Calculated properties

| Formula | Space group | Case | Theory | Remark | Result | observed |
|---|---|---|---|---|---|---|
| orthorhombic AlGaCuTa | Pmmm | - | DFT (PBEsol) | without LO-TO splitting | highest zone-center phonon frequency 353 cm-1 | - |
| Fe2Ga3 | P-3m1 | - | PET-OMat-S (machine-learned potential) | - | bulk modulus 102 GPa | - |
| tetragonal Ga2Hf2La | I4/mmm | - | PET-OMat-S (machine-learned potential) | - | bulk modulus 75 GPa | - |
| rhombohedral MoNbCN | R3m | - | DFT (r2SCAN) | - | lowest optical phonon at the zone centre (negative if imaginary) 160.3 cm⁻¹ | - |
| monoclinic AgYSe2 | P2/m | - | PET-OMat-S+D3(BJ) (machine-learned potential) | without LO-TO splitting | highest zone-center phonon frequency 213 cm-1 | - |
| zinc blende beryllium selenide | F-43m | (111) plane strained biaxially by +2.4%, remaining dimensions unchanged | DFT (r2SCAN) | without LO-TO splitting | highest zone-center phonon frequency 476 cm-1 | BeSe (F-43m): highest zone-centre phonon 501 cm⁻¹ (film, Raman scattering) |
| monoclinic Si7C | Cm | - | SevenNet-0 (machine-learned potential) | - | lowest optical phonon at the zone centre (negative if imaginary) 116.4 cm⁻¹ | - |
| tetragonal Pd2Ti | I4/mmm | - | MACE-MPA-0 (machine-learned potential) | - | formation energy -0.63 eV/atom | - |